{"formula": "CoC2N2S2", "sg": "No. 12", "case": "2D slab, 1 layer thick", "xc": "LDA", "calculated energy band gap [eV]": 0.00, "expt.": "bulk CoC2N2S2 (C2/m): band gap = 3.2 eV (powder, diffuse reflectance)"}
{"formula": "HfMoC", "sg": "P31m", "case": "N substituting for C (site 1 of 2), 1 in 9", "xc": "vdW-DF", "remark": "doubtful: it includes the strain energy of another functional's geometry", "energy of substitution [eV]": -1.40}
{"formula": "rhombohedral Sb", "sg": "R-3m", "case": "Bi substituting for Sb, 1 in 32", "xc": "rev-vdW-DF2", "remark": "doubtful: it includes the strain energy of another functional's geometry", "energy of substitution [eV]": 0.02}
{"formula": "Ga2Al2N3P(11-20) surface", "sg": "No. 156", "case": "5.0 Å thick layer", "xc": "LDA", "CBM depth below vacuum [eV]": 4.31}
{"formula": "Te2Se", "sg": "C2", "xc": "rVV10", "highest Γ-point phonon frequency of the simulation cell [1/cm]": 163.2, "mixing energy relative to Te and Se in the P3121 structure [meV per atom]": -19.84}
{"formula": "Ge2Si3", "sg": "No. 44", "case": "neutral missing Ge atom (site 4 of 4), 30-atom cell, Ge-rich growth conditions", "xc": "r2SCAN+rVV10", "E_form [eV]": 3.53}
{"formula": "rocksalt PbSe", "xc": "HSE06", "calculated energy band gap [eV]": 0.90, "expt.": "band gap = 0.26 eV (295 K, optical absorption edge)"}
{"formula": "CoAg", "sg": "No. 187", "xc": "MACE-MPA-0 (machine-learned potential)", "K0 [GPa]": 135}
{"formula": "RuVO4", "sg": "No. 65", "xc": "PBEsol", "unit-cell edge length a [Å]": 6.519, "lattice parameter b [Å]": 6.620, "unit cell dimension c [Å]": 2.749, "density ρ [g cm⁻³]": 6.046, "average nearest-neighbor distance [Å]": 1.901, "closest atom–atom distance [Å]": 1.887}
{"formula": "cubic KBH4(1 1 0) surface", "sg": "No. 216", "case": "9.4 Å thick layer", "xc": "PBE", "ionization energy [eV]": 6.52}
{"formula": "IrCuAl4", "sg": "I422", "case": "(100) surface, 6.0 Å film", "xc": "PBEsol", "surface energy σ [J m⁻²]": 1.74}
{"formula": "cubic Rb2SnI6", "xc": "PBEsol", "highest Γ-point phonon frequency of the simulation cell [1/cm]": 161.1}
{"formula": "alpha-LiAlO2(11-20) surface", "sg": "No. 166", "case": "5.6 Å thick layer", "xc": "PBEsol", "average nearest-neighbor distance [Å]": 1.846, "separation of the film's two opposite outermost atomic planes [Å]": 4.257, "closest atom–atom distance [Å]": 1.769}
{"formula": "MnSe", "sg": "No. 166", "case": "Sb on the Mn site, substituted fraction x = 1/14", "xc": "PBEsol", "cell spin magnetic moment [μB]": 4.048, "largest on-site spin moment [μB]": 4.086}
{"formula": "GaAl2N3", "sg": "P63mc", "case": "C substituting for N (next to 1 Al and 3 Ga), 16.7% C", "xc": "r2SCAN", "calculated widest band gap in the vicinity of the Fermi level [eV]": 1.879, "calculated energy gap between occupied and unoccupied states [eV]": 0.000, "expt.": "GaAl2N3 (alloy, P63mc): band gap = 4.87 eV (film, optical transmittance and reflectance)"}
{"formula": "Pb2SnSe3(11-20) surface", "sg": "No. 164", "case": "6.4 Å thick layer", "xc": "PET-MAD-S 1.6 (machine-learned potential)", "surface energy σ [J m⁻²]": 0.56}
{"formula": "SnGeSi2O8", "sg": "No. 5", "xc": "PBE+D3(BJ)", "calculated energy band gap [eV]": 3.29}
{"formula": "GeSb2Se4", "sg": "No. 160", "case": "2D slab, 2-layer stack", "xc": "LDA", "remark": "doubtful", "work function Φ [eV]": 4.55}
{"formula": "Y3AgAu2Mg3", "sg": "No. 38", "xc": "r2SCAN", "density ρ [g cm⁻³]": 6.850, "average nearest-neighbor distance [Å]": 2.880, "unit-cell edge length a [Å]": 4.478, "lattice parameter b [Å]": 12.23, "unit cell dimension c [Å]": 7.447, "average distance between Ag and its 6 nearest neighbours [Å]": 2.962}
{"formula": "In2Ga3P5(1 0 0) surface", "sg": "No. 44", "case": "6.0 Å thick layer", "xc": "WC", "remark": "doubtful: it includes the strain energy of another functional's geometry", "surface energy σ [J m⁻²]": 0.85}
{"formula": "bismite (Bi2O3)", "case": "(0 1 0) surface plane, 8.1 Å thick layer", "xc": "r2SCAN", "average nearest-neighbor distance [Å]": 2.110, "separation of the film's two opposite outermost atomic planes [Å]": 7.200, "closest atom–atom distance [Å]": 2.084}
{"formula": "Al2TeSe", "sg": "No. 156", "case": "Sb on the Te site (site 1 of 2), substituted fraction x = 1/8", "xc": "r2SCAN", "remark": "doubtful", "cell spin magnetic moment [μB]": 0.328, "largest on-site spin moment [μB]": 0.026}
{"formula": "Ga2AlP2Sb", "sg": "No. 44", "case": "neutral P self-interstitial, -2.25% biaxial strain in the (001) plane ({001} in the parent tetragonal cell), 30-atom supercell, referenced to the pure elements", "xc": "r2SCAN+SOC", "remark": "doubtful: it includes the strain energy of another functional's geometry", "E_form [eV]": 2.93}
{"formula": "W4S3Te5", "sg": "No. 6", "xc": "LDA", "remark": "doubtful: it includes the strain energy of another functional's geometry", "formation energy [eV atom⁻¹]": -0.31}
{"formula": "paramelaconite (Cu4O3)", "case": "neutral O self-interstitial, 28 atoms/cell", "xc": "PBE", "largest displacement of a host atom [Å]": 0.171}
{"formula": "InGa2Al3As6", "sg": "No. 1", "case": "neutral O interstitial defect, pure-element reservoirs, 24-atom supercell", "xc": "PBEsol", "E_form [eV]": -1.52}
{"formula": "InAl4Sb5", "sg": "No. 8", "case": "Sn on the Sb site (site 5 of 5), substituted fraction x = 1/15", "xc": "r2SCAN", "unit-cell edge length a [Å]": 7.659, "lattice parameter b [Å]": 4.426, "unit cell dimension c [Å]": 18.24, "avg. dopant–NN distance (4 neighbors) [Å]": 2.683, "relative change in volume per atom [%]": -0.067}
{"formula": "hexagonal HfB2", "case": "N on the B site, (0001)-oriented, in-plane biaxial strain of +1.6%, 1 of 16 sites doped", "xc": "PBEsol", "unit-cell edge length a [Å]": 3.176, "unit cell dimension c [Å]": 3.410, "avg. dopant–NN distance (3 neighbors) [Å]": 1.880, "relative change in volume per atom [%]": -0.349}
{"formula": "Bi2SSeTe", "sg": "No. 160", "case": "2D slab, 1 layer thick", "xc": "PBE+D3", "calculated Eg (direct) [eV]": 1.135}
{"formula": "Cu4SnP10", "sg": "No. 160", "case": "Se on the P site (site 1 of 4), substituted fraction x = 1/20", "xc": "r2SCAN", "energy of substitution [eV]": 1.02}
{"formula": "Sr2CuO2Br2", "sg": "No. 139", "case": "neutral missing Br atom, pure-element reservoirs, 35-atom supercell", "xc": "PET-OMAD-S (machine-learned potential)", "remark": "doubtful: it includes the strain energy of another functional's geometry", "E_form [eV]": 2.13}
{"formula": "GeSi2C2Sn(11-20) surface", "sg": "No. 156", "case": "5.2 Å thick layer", "xc": "PBEsol", "average nearest-neighbor distance [Å]": 1.968, "separation of the film's two opposite outermost atomic planes [Å]": 4.837, "closest atom–atom distance [Å]": 1.653}